Computed values

## S5Sm2Sn (Pbam)
PBE results
remark: 4f levels left out
calculated band gap: 0.0 eV

## Al2FeRu (I4/mmm)
r²SCAN results
volume: 13 Å³/atom

## CsGaS2-mC16 (C2/c)
evGW0 from PBE results
minimum direct band gap (evGW0): 5.29 eV

## Mn3GeTe2 (R-3m)
r²SCAN results
maximum atomic magnetic moment μ_max: 4.33 μB
magnetisation μ0M: 0.28 T
magnitude of the spin polarization at the Fermi level: 44 %
energy advantage of parallel spin alignment over the best alternative arrangement: -11 meV per magnetic atom

## B4CeRu4 (P42/n)
r²SCAN results
magnetization M: 0.0 μ_B/atom

## In2Po4Sr (Cccm)
r²SCAN results
volume: 39 Å³/atom

## AuCl6Cs2Li (C2/m)
r²SCAN results
high-frequency dielectric constant ε∞ (r2SCAN): 3.50

## Os2MnSi (Fm-3m)
PBE results
magnetization M: 0.0 μ_B/atom

## Cr2VWO8 (Immm)
PBE+U results
maximum atomic magnetic moment μ_max: 2.43 μB
magnetisation μ0M: 0.64 T
energy advantage of parallel spin alignment over the best alternative arrangement: 11 meV per magnetic atom

## F3MoNNa (Cc)
r²SCAN results
volume: 14 Å³/atom

## AlTaO4 (I41md)
r²SCAN results
formation energy from the elements: -3.2 eV per atom

## B2O5V2 (P21)
r2SCAN+U results
calculated smallest valence-to-conduction band separation at the same k-point: 2.70 eV

## Ba4Bi3KO (I4/mcm)
r2SCAN+rVV10 results
magnetization M: 0.0 μ_B/atom

## Cl2Cu (P42/mnm)
r2SCAN+rVV10 results
maximum atomic magnetic moment μ_max: 0.57 μB
magnetisation μ0M: 0.00 T
energy advantage of parallel spin alignment over the best alternative arrangement: -1 meV per magnetic atom
experiment: Cl2Cu (monoclinic layered, C2/m): ordered moment = 0.5 μB (for Cu, 2 K, neutron powder diffraction)

## Li3Ni4F18 (R3)
r2SCAN+U results
volume: 10 Å³/atom

## Cs3As7 (P21/m), no spin
r2SCAN+rVV10 results
calculated band gap: 1.7 eV

## AlBe2Ni (Fm-3m)
PBE results
volume: 10 Å³/atom

## Ag2CrO4 (Pnma)
r²SCAN results
formation energy from the elements: -1.2 eV per atom
experiment: formation enthalpy = -731.74 kJ/mol, or -1.0834 eV/atom (298 K)

## BiK2Li (P63/mmc)
PBE results
magnetization M: 0.0 μ_B/atom

## HgPt3O4 (Cmmm)
r²SCAN results
calculated smallest valence-to-conduction band separation at the same k-point: 0.45 eV

## K2HfSb2 (Ibam)
PBE results
formation energy from the elements: -0.5 eV per atom

## MgPPt5 (P4/mmm)
r²SCAN results
magnetization M: 0.0 μ_B/atom

## RbTaO3 (Pm-3m)
HSE06 results
calculated band gap: 3.5 eV

## AlEuPd2 (Cmcm)
r²SCAN results
maximum atomic magnetic moment μ_max: 6.78 μB
magnetisation μ0M: 1.02 T
magnitude of the spin polarization at the Fermi level: 39 %
energy advantage of parallel spin alignment over the best alternative arrangement: 2 meV per magnetic atom